First-principles data

[PBE] Cs3Sb in Fm-3m, No. 225, under 2 GPa pressure: hole mass (harmonic mean over directions) = 0.529 m_e
[PBEsol] ZrSi4C5 in I-4, No. 82: hole mass (harmonic mean over directions) = 1.288 m_e, shear modulus (Hill average) = 98.52 GPa, Young's modulus (Hill average) = 253.9 GPa, elastic constant C11 = 306.5 GPa, elastic constant C12 = 134.6 GPa
[GLLB-SC] ZnGeH6 in Imma: hole mass (harmonic mean over directions) = 0.464 m_e
[PBEsol] chalcopyrite MgSiN2 in I-42d: hole mass (harmonic mean over directions) = 1.429 m_e, shear modulus (Hill average) = 96.05 GPa, Young's modulus (Hill average) = 244.3 GPa, elastic constant C11 = 309.9 GPa, elastic constant C12 = 95.50 GPa [lab value: MgSiN2 (Pna21): shear modulus 113 GPa (powder), Young's modulus 281 GPa (powder)]
[r2SCAN] ordered MgTe0.25Se0.75 in R3m, No. 160, -2% (0001) biaxial strain: hole mass (harmonic mean over directions) = 0.504 m_e
[RPBE] thenardite (Na2SO4) in Fddd, No. 70, +3% (001) biaxial strain (remark: doubtful): hole mass (harmonic mean over directions) = 6.022 m_e
[r2SCAN] Al2Ga5InN8 in I-4m2, No. 119: hole mass (harmonic mean over directions) = 0.495 m_e
[r2SCAN] ordered ZnS0.625Se0.375 in P3m1, No. 156, -2% [1-100] uniaxial strain: hole mass (harmonic mean over directions) = 0.451 m_e, energy relative to the unstrained cell = 2.503 meV/atom, uniaxial stress, positive in tension = -1.856 GPa